We ran PBEsol ΔSCF, scaled to measurement on rhombohedral LaLuBr2F4 (space group No. 160) and found that its energy of Ce³⁺'s lowest 4f-5d absorption is 4.85 eV. When NC–Si–NH–Si(O)–H dimers at −1% strain is calculated with VASP (PBE, initial state), the N 1s shift is -0.29 eV and the Si 2p shift of the left atom is 0.67 eV. When H|Ge1Si1|Br at −2% strain with 12.5×10¹² electrons per cm² is calculated with VASP (PBE, rigid bands), the Stark shift of the gap is 40 meV and the capacitance-equivalent thickness is 1.65 nm. We ran our DFT code (PBEsol) on Al2O3: α-Al2O3 with 1 F and 2 O added, in charge state −1, structure eea4b2 and found that its energy from the start is -0.11 eV. When LaMgNi4 (space group F-43m) is calculated with LDA, the repulsion by spin fluctuations μₛ is 0.39. We ran r2SCAN on Mo2ReSi6 (space group Immm) and found that its formation energy is -0.40 eV/atom. We ran BEEF-vdW on tetragonal LaScPt (space group No. 139) and found that its calculated band gap is 0.00 eV. We ran r2SCAN on rhombohedral In4TiGe3O14 (space group No. 166) and found that its volume is 10.7 Å³/atom. We ran HSE06 on LiSbO2 (space group C2/c) and found that its calculated least direct gap is 3.00 eV. We ran our DFT code (PBE) on Pt on Ru(0001) at 300 °C and 3000 Pa with +1% applied strain and found that its lowest exchange energy with the second layer is 0.70 eV, its barrier of O + H is 0.67 eV, its barrier of OH + H is 0.29 eV and its log10 of the cleaning time in seconds is -5.85. When cubic AcPd2Pb (space group No. 225) is calculated with r²SCAN+rVV10, the density is 11.58 g/cm³, the energy above competing phases is 160 meV/atom, the cohesive energy is 4.56 eV/atom and the states at Fermi level is 0.85 per eV per atom. When a (1 0 0) slab of cubic AcTe (space group No. 225) is calculated with PBE, the work function is 2.64 eV. We ran r2SCAN on orthorhombic TlCuZrSe3 (space group No. 63) and found that its magnetic moment is 0.00 μB/atom. We ran our DFT code (PBEsol) on Ru: the Ru(0001) surface with 1 C and 3 O added, structure 49dc1f and found that its energy from the start is -0.30 eV. When cubic CaPt (space group No. 221) is calculated with r2SCAN, the volume is 20.8 Å³/atom. When Cu: the Cu(111) surface with 1 Cl, 2 O and 1 H added, structure a87f84 is calculated with our DFT code (PBEsol), the energy from the start is -0.54 eV. We ran HSE06 on cubic Tl3TaSe4 (space group No. 217) and found that its calculated band gap is 2.78 eV. We ran r²SCAN+rVV10 on a (0001) slab of trigonal LiTh2Te3 (space group No. 164) (another termination) and found that its surface energy is 0.45 J/m2. We ran PBEsol on Mg2HfCo4Si4 (space group I4/mmm) and found that its density is 6.36 g/cm³ and its states at Fermi level is 0.21 per eV per atom. When a (0 0 1) slab of tetragonal CuI (space group No. 129) is calculated with r²SCAN+rVV10, the semilocal ionisation energy is 4.72 eV and the semilocal electron affinity is 2.72 eV. Experimentally, CuI (F-43m) has an ionisation energy of 6 eV (photoemission threshold) and an electron affinity of 3 eV. When hexagonal Li3PO4 (space group No. 186) is calculated with r²SCAN+rVV10, the formation energy is -2.60 eV/atom. Experiment gives Li3PO4 (phase not stated) a formation enthalpy of -2095.8 kJ/mol (298.15 K). We ran r²SCAN+rVV10 on a (3 1 1) slab of cubic NiH (space group No. 225) (non-spin-polarized) and found that its work function is 4.88 eV. We ran r2SCAN on monoclinic MgAu8 (space group No. 12) and found that its volume is 17.5 Å³/atom. When trigonal Bi2UO6 (space group No. 164) is calculated with HSE06, the calculated band gap is 2.68 eV.